Computed values

[DFT-PBE] Nb2Se5 (space group I4/mmm): density = 3.421 g/cm³, mean distance to the nearest neighbour = 2.456 Å, lattice constant a = 6.839 Å, lattice constant c = 12.05 Å, mean distance from the Se site to its 2 nearest neighbours = 2.476 Å
[DFT-PBE] MgO2 (space group R-3m): density = 3.004 g/cm³, mean distance to the nearest neighbour = 1.699 Å, lattice constant a = 3.208 Å, lattice constant c = 10.48 Å, shortest distance from Mg to another atom = 2.104 Å [measured: MgO2 (Pa-3): density 3.3 g/cm³]
[PBE+D3(BJ)] PbSiO3 (space group Cmcm): density = 8.397 g/cm³, mean distance to the nearest neighbour = 1.960 Å, lattice constant a = 2.843 Å, lattice constant b = 11.10 Å, lattice constant c = 7.101 Å, mean distance from the Si site to its 6 nearest neighbours = 1.847 Å [measured: PbSiO3 (phase not stated): density 6.49 g/cm³ (298 K)]
[DFT-r2SCAN] CO2 (space group C2/c): density = 3.173 g/cm³, mean distance to the nearest neighbour = 1.372 Å, lattice constant a = 7.155 Å, lattice constant b = 3.884 Å, lattice constant c = 7.250 Å, β of the conventional cell = 113.9 ° [measured: CO2 (solid, Pa-3): density 1.56 g/cm³ (solid)]
[DFT-PBEsol] Sn2NF4Br (space group Pmmm): density = 3.997 g/cm³, mean distance to the nearest neighbour = 2.146 Å, lattice constant a = 4.022 Å, lattice constant b = 4.971 Å, lattice constant c = 8.465 Å, mean distance from the Br site to its 2 nearest neighbours = 2.486 Å
[rev-vdW-DF2] CrFeCl4 (space group Cm): density = 3.286 g/cm³, mean distance to the nearest neighbour = 2.417 Å, lattice constant a = 6.296 Å, lattice constant b = 3.458 Å, lattice constant c = 11.60 Å, β of the conventional cell = 92.94 °
[DFT-PBEsol] Re3Bi2S3 (space group P-62m): density = 11.62 g/cm³, mean distance to the nearest neighbour = 2.489 Å, lattice constant a = 7.078 Å, lattice constant c = 3.534 Å, mean distance from the Bi site to its 14 nearest neighbours = 3.064 Å
[DFT-PBEsol] C7Si3 (space group R3m): density = 3.240 g/cm³, mean distance to the nearest neighbour = 1.639 Å, lattice constant a = 2.876 Å, lattice constant c = 36.13 Å, mean distance from the C site to its 4 nearest neighbours = 1.722 Å
[DFT-PBE] NiCr2Se4 (space group Fd-3m), -0.75% uniaxial strain along [001] (remark: doubtful): density = 5.827 g/cm³, mean distance to the nearest neighbour = 2.382 Å, shortest distance from Ni to its first shell of neighbours = 2.329 Å, longest distance from Ni to its first shell of neighbours = 2.329 Å, mean transverse strain = 0.289 %
[DFT-PBEsol] B20 MnSi (space group P213), -0.8% isotropic strain within the (001) plane: density = 6.188 g/cm³, mean distance to the nearest neighbour = 2.260 Å, shortest distance from Mn to its first shell of neighbours = 2.260 Å, longest distance from Mn to its first shell of neighbours = 2.755 Å, strain normal to the (001) plane = 0.484 % [measured: unstrained MnSi (P213): density 5.9 g/cm³ (given as specific gravity)]
[DFT-PBE] spinel MgIn2Se4: density = 5.062 g/cm³, mean distance to the nearest neighbour = 2.665 Å, lattice constant a = 11.44 Å, mean distance from the In site to its 6 nearest neighbours = 2.778 Å
[DFT-PBEsol] hcp Pt (space group P63/mmc): density = 21.42 g/cm³, mean distance to the nearest neighbour = 2.725 Å, lattice constant a = 2.725 Å, lattice constant c = 4.704 Å, mean distance from the Pt site to its 12 nearest neighbours = 2.777 Å [measured: Pt (Fm-3m): density 21.4 g/cm³ (at STP)]
[PBE+D3(BJ)] W3PtS8 (space group P-6m2): density = 7.854 g/cm³, mean distance to the nearest neighbour = 2.415 Å, lattice constant a = 3.187 Å, lattice constant c = 24.11 Å, mean distance from the Pt site to its 6 nearest neighbours = 2.418 Å
[DFT-PBEsol] Al3As2Sb (space group P3m1): density = 3.924 g/cm³, mean distance to the nearest neighbour = 2.490 Å, lattice constant a = 4.125 Å, lattice constant c = 10.12 Å, mean distance from the Al site to its 4 nearest neighbours = 2.530 Å
[DFT-PBE] In4PN3 (space group P-43m): density = 6.007 g/cm³, mean distance to the nearest neighbour = 2.263 Å, lattice constant a = 5.279 Å, mean distance from the In site to its 4 nearest neighbours = 2.290 Å
[DFT-PBEsol] AgBiSe2 (space group R-3m): density = 6.227 g/cm³, mean distance to the nearest neighbour = 2.551 Å, lattice constant a = 4.284 Å, lattice constant c = 23.89 Å, mean distance from the Se site to its first shell of neighbours = 2.428 Å [measured: AgBiSe2 (P-3m1): density 7.95 g/cm³ (300 K, X-ray density)]
[DFT-PBEsol] AlNb3 (space group Fm-3m): density = 7.432 g/cm³, mean distance to the nearest neighbour = 2.810 Å, lattice constant a = 6.489 Å, mean distance from the Nb site to its 8 nearest neighbours = 2.810 Å [measured: AlNb3 (Pm-3n): density 7.272 g/cm³ (X-ray)]
[DFT-PBEsol] TiN: density = 5.528 g/cm³, mean distance to the nearest neighbour = 2.102 Å, lattice constant a = 4.205 Å, mean distance from the Ti site to its 6 nearest neighbours = 2.102 Å [measured: density 5.43 g/cm³ (theoretical density), a = 4.23 Å]
[DFT-PBE] CuSi3 (space group P-6m2): density = 4.462 g/cm³, mean distance to the nearest neighbour = 2.631 Å, lattice constant a = 2.664 Å, lattice constant c = 8.948 Å, mean distance from the Cu site to its 12 nearest neighbours = 2.642 Å
[DFT-PBEsol] La2Sn2O7 (space group Fd-3m): density = 6.803 g/cm³, mean distance to the nearest neighbour = 2.149 Å, lattice constant a = 10.70 Å, mean distance from the Sn site to its 6 nearest neighbours = 2.086 Å [measured: a = 10.703 Å (pyrochlore, neutron powder diffraction)]
[rev-vdW-DF2] Zn3MgO4 (space group Cm): density = 4.850 g/cm³, mean distance to the nearest neighbour = 2.015 Å, lattice constant a = 5.758 Å, lattice constant b = 5.600 Å, lattice constant c = 6.041 Å, β of the conventional cell = 91.13 °
[DFT-PBE] CsRbZrCl6 (space group F-43m), -1.6% uniaxial strain along [110]: density = 2.931 g/cm³, mean distance to the nearest neighbour = 2.752 Å, shortest distance from Cs to its first shell of neighbours = 3.694 Å, longest distance from Cs to its first shell of neighbours = 3.762 Å, mean transverse strain = 0.451 %
[DFT-PBE] Pd4SiGe3 (space group Pm): density = 8.600 g/cm³, mean distance to the nearest neighbour = 2.503 Å, lattice constant a = 5.810 Å, lattice constant b = 3.536 Å, lattice constant c = 6.313 Å, β of the conventional cell = 90.02 °
[DFT-PBEsol] Mg3Sb2P4 (space group P-43m), +1.2% isotropic strain within the (001) plane: density = 3.182 g/cm³, mean distance to the nearest neighbour = 2.643 Å, shortest distance from Sb to its first shell of neighbours = 2.635 Å, longest distance from Sb to its first shell of neighbours = 2.671 Å, strain normal to the (001) plane = -1.508 %
[DFT-PBE] Cu4In7Sb (space group R3m): density = 7.373 g/cm³, mean distance to the nearest neighbour = 2.762 Å, lattice constant a = 4.535 Å, lattice constant c = 44.74 Å, mean distance from the Cu site to its 8 nearest neighbours = 2.784 Å
[DFT-PBE] LiPSe2 (space group Cm): density = 3.896 g/cm³, mean distance to the nearest neighbour = 2.373 Å, lattice constant a = 5.438 Å, lattice constant b = 5.333 Å, lattice constant c = 5.776 Å, β of the conventional cell = 94.66 °
[DFT-PBE] CsCl-type ZrRh: density = 9.013 g/cm³, mean distance to the nearest neighbour = 2.853 Å, lattice constant a = 3.295 Å, mean distance from the Zr site to its 8 nearest neighbours = 2.853 Å [measured: a = 3.255 Å (diffraction)]
[DFT-PBE] CaSnZr2O6 (space group Pmm2): density = 4.747 g/cm³, mean distance to the nearest neighbour = 2.076 Å, lattice constant a = 3.892 Å, lattice constant b = 8.005 Å, lattice constant c = 4.909 Å, mean distance from the Ca site to its 8 nearest neighbours = 2.579 Å
[DFT-PBEsol] Heusler MnPd2Ge (space group Fm-3m): density = 9.836 g/cm³, mean distance to the nearest neighbour = 2.653 Å, lattice constant a = 6.126 Å, mean distance from the Mn site to its 8 nearest neighbours = 2.653 Å [measured: a = 6.174 Å (L21, 298 K)]
[DFT-PBEsol] TiTaN2 (space group P4/mmm): density = 10.75 g/cm³, mean distance to the nearest neighbour = 2.141 Å, lattice constant a = 3.044 Å, lattice constant c = 4.283 Å, mean distance from the Ta site to its 6 nearest neighbours = 2.149 Å
[DFT-PBEsol] WS3 (space group Pm-3m): density = 4.662 g/cm³, mean distance to the nearest neighbour = 2.319 Å, lattice constant a = 4.638 Å, shortest distance from W to another atom = 2.319 Å
[DFT-PBE] Co4HfVSi4 (space group Cmmm): density = 7.392 g/cm³, mean distance to the nearest neighbour = 2.345 Å, lattice constant a = 5.187 Å, lattice constant b = 9.639 Å, lattice constant c = 5.190 Å, mean distance from the V site to its 16 nearest neighbours = 2.932 Å